Simulation summary

CrN (space group I4/mmm), -3% biaxial strain in the (001) plane
functional: CHGNet 0.3.0 (machine-learned potential)
atomic volume: 9 Å3/atom
experimental value: unstrained CrN (Fm-3m): volume = 8.92 Å³/atom (diffraction)

Bi₇Cs₃Se₁₂ (space group Cm)
functional: DFT (PBEsol)
a: 27.21 angstrom
lattice parameter b: 4.188 angstrom
c: 13.14 angstrom
ρ_calc: 6.522 g cm⁻³
mean nearest-neighbour distance: 2.943 angstrom
conventional-cell β: 107.3 deg
experimental value: a = 27.733, b = 4.177, c = 13.286 Å (293 K, X-ray diffraction, on the paper's own axes)